Simulation summary

Q: What does r2SCAN+rVV10 give for KWO3 in Pm-3m (face: (1 0 0), rich: K)?
A: The minimum surface energy among (100) terminations at the K-rich end of the chemical potential range is 0.41 J/m² and the work function Φ of the lowest-energy (100) surface termination at the K-rich limit is 1.56 eV.

Task: estimate the HSE06 hybrid DFT result for SrBiNiTaO6 in #7.
Answer: ΔEf -2.27 eV atom⁻¹

Q: What does r2SCAN meta-GGA give for BaSc4Ir3Cu in P4/nmm?
A: The mean atomic volume is 21.1 A^3/atom.

Q: What does r2SCAN meta-GGA give for BaIrSi in Cmce?
A: The bulk modulus is 78 GPa.

Q: What does r2SCAN meta-GGA give for the (130) surface of CaNi4B4 in P42/n (no spin)?
A: The E_vac − EF is 4.09 eV.

Q: What does HSE06 hybrid DFT give for CsTiO(OH)3 in #166?
A: The net spin moment is 0.00 μB per atom.

Task: estimate the HSE06 hybrid DFT result for FeNbO4 in #109.
Answer: mean atomic volume 11.0 A^3/atom
When FeNbO4 (P2/c) is measured, the volume is 10.82 Å³/atom (diffraction).

Q: What does HSE06+D3 give for β-GaSe in P63/mmc?
A: The mean atomic volume is 23.5 A^3/atom.
In experiments on it, the volume is 24.24 Å³/atom (diffraction).

Q: What does HSE06 hybrid DFT give for NaLiMgSiTe4 in #7?
A: The calculated smallest direct gap is 2.22 eV, the calculated Eg^SOC is 2.04 eV, the ρ_calc is 3.72 g/cc and the energy above the lowest-energy combination of other phases is 41 meV per atom.

Q: What does r2SCAN meta-GGA give for Lu5MgAl5SiO18 in #8?
A: The ρ_calc is 6.85 g/cc, the energy above the lowest-energy combination of other phases is 125 meV per atom and the cohesive energy per atom is 6.65 eV atom⁻¹.

Q: What does r2SCAN+rVV10 give for a neutral Cu vacancy in Rb2CuNbTe4 in Fddd?
A: The total magnetic moment difference (cell with one vacancy minus perfect cell) is 0.00 μ_B.

Task: estimate the r2SCAN meta-GGA result for A15 Ta3Pt.
Answer: ΔEf -0.46 eV atom⁻¹

Q: What does r2SCAN meta-GGA give for the Pd2GaSi(001) surface in #4?
A: The γ_surf is 0.92 J/m².

Q: What does r2SCAN+rVV10 give for Bi12MoSb11Te36 in #1?
A: The shear modulus is 20 GPa and the Young modulus is 50 GPa.

Q: What does r2SCAN+rVV10 give for BaLa2Se4 in #122?
A: The ΔEf is -2.38 eV atom⁻¹.

Task: estimate the DFT (PBEsol) result for the (130) surface of Pt3Bi2Sb in Cmcm.
Answer: γ_surf 0.71 J/m²

Q: What does r2SCAN+rVV10 give for Sn4SF6 in R3?
A: The net spin moment is 0.00 μB per atom.

Task: estimate the r2SCAN meta-GGA result for SrAcMgO2(AsO4) in #62.
Answer: calculated Eg 2.94 eV

Task: estimate the r2SCAN meta-GGA result for NaLaBiSb3O11 in P23.
Answer: mean atomic volume 12.8 A^3/atom

Q: What does r2SCAN meta-GGA give for Zr2N2Te in #71 (elements: metals)?
A: The E_form of the lowest-energy stoichiometric antisite pair is 9.20 eV.

Task: estimate the HSE06 with spin-orbit coupling where it matters, averaged at 300 K, over all directions result for Be2Ga5P5Se2 in Imm2 (carriers: holes).
Answer: average hole effective mass (HSE06) 0.35 mₑ

Q: What does r2SCAN meta-GGA give for the Ca5YGe3(111) surface in #66?
A: The γ_surf is 0.76 J/m².

Task: estimate the HSE06 hybrid DFT result for YScS3 in #62.
Answer: calculated Eg 2.76 eV

Task: estimate the r2SCAN meta-GGA result for Mn2Sb in F-43m.
Answer: net spin moment 0.32 μB per atom
As measured, Mn2Sb (Cu2Sb (C38) type, P4/nmm) has a saturation moment per atom of 0.624 μB (extrapolated to 0 K, magnetization).